Computed values

DFT (r2SCAN) run on Ba2InF7 (P4/mbm) finished: net magnetic moment μ = 0.00 μB/atom
DFT (r2SCAN) run on Mg3Be2C5N10 (C2/m) finished: net magnetic moment μ = 0.00 μB/atom
r2SCAN+rVV10 run on L12 Fe3Ge finished: net magnetic moment μ = 1.94 μB/atom [measured: net moment 1.65 μB/atom (by magnetisation measurements)]
r2SCAN+rVV10 run on ZnLaSiSb (Pmmn) finished: net magnetic moment μ = 0.00 μB/atom
DFT (r2SCAN) run on Sr2O4 (Cmcm) finished: net magnetic moment μ = 0.00 μB/atom
r2SCAN+rVV10 run on Mn2Y2Te5 (P-3) finished: net magnetic moment μ = 0.00 μB/atom
DFT (r2SCAN) run on Sm2Cr2Co15 (R-3m) (remark: 4f moments left out) finished: net magnetic moment μ = 1.21 μB/atom
DFT (r2SCAN) run on Zr2GeO6 (P-1) finished: net magnetic moment μ = 0.00 μB/atom